First-principles data

| Formula | Symmetry | Case | Theory | Remark | Result | experiment |
|---|---|---|---|---|---|---|
| tetragonal TaPdRhAl | I4/mmm, #139 | - | HSEsol | - | mean atomic volume 14 Å³/atom | - |
| tetragonal RbBaAgVSe4 | I-4, #82 | - | vdW-DF-cx | doubtful: it includes the strain energy of another functional's geometry | ΔE_f -0.9 eV atom⁻¹ | - |
| orthorhombic InAl2P3 | Imm2, #44 | - | HSE06 | - | calculated band gap E_g 2.2 eV | - |
| cubic MgCuIn | F-43m, #216 | - | LDA | - | softest optical mode frequency at q = 0 (negative if unstable) 159.8 1/cm | - |
| orthorhombic Ga2BAs2Sb | Imm2, #44 | - | WC | - | ΔE_f -0.1 eV atom⁻¹ | - |
| gamma-indium(II) selenide | - | at p = 6 GPa | r2SCAN+D3(BJ) | without LO-TO splitting | maximum zone-center phonon frequency (no LO-TO splitting) 253 1/cm | InSe (gamma (layered), R3m) at ambient pressure: highest zone-centre phonon 227 cm⁻¹ (Raman) |
| t-hafnium dioxide | - | +3% strain applied along the [001] axis | HSE06 | - | ⟨ε_⊥⟩ -0.258 % | - |
| MgAgAs-type ScAuSn | - | at p = 3 GPa | PET-OMAD-S (machine-learned potential) | - | mean atomic volume 21 Å³/atom | ScAuSn (F-43m) at ambient pressure: volume 22.04 Å³/atom (diffraction) |
| tetragonal Ir4PdAuZn6 | I4/mmm, #139 | - | HSEsol | - | mean atomic volume 14 Å³/atom | - |
| tetragonal SrRh2As2 | I4/mmm, #139 | +2.4% strain applied along the [001] axis | MS2 | - | mean atomic volume 20 Å³/atom | - |
| tetragonal copper(II) oxide (CuO) | P4_2/mmc, #131 | - | RPA@r2SCAN | - | ΔE_f -0.7 eV atom⁻¹ | CuO (tenorite, C2/c): formation enthalpy -37.6 kcal/mol (298 K) |
| tetragonal CaAl2Ga4 | I4/mmm, #139 | - | r2SCAN+SOC | - | ΔE_f -0.2 eV atom⁻¹ | - |
| hexagonal titanium(II) telluride (TiTe) | P-6m2, #187 | - | r2SCAN | - | ΔE_f -0.7 eV atom⁻¹ | - |
| tetragonal LiBeAs | P4/nmm, #129 | +1.5% isotropic strain within the (100) plane | GW (G0W0 from PBE) | - | calculated direct gap E_g,dir 1.870 eV | - |
| trigonal Ni2In3 | P-3m1, #164 | -0.8% strain applied along the [11-20] axis | PBEsol | - | softest optical mode frequency at q = 0 (negative if unstable) 111.2 1/cm | - |
| tetragonal Na3H2At | I4/mmm, #139 | +1% isotropic strain within the (001) plane | r2SCAN | - | a 4.629 Å; lattice constant c 12.02 Å; ρ 3.623 g/cm³; mean NN distance 2.504 Å; shortest At–neighbor distance in the first coordination shell 3.273 Å; longest center-to-vertex distance in the At coordination polyhedron 3.273 Å | - |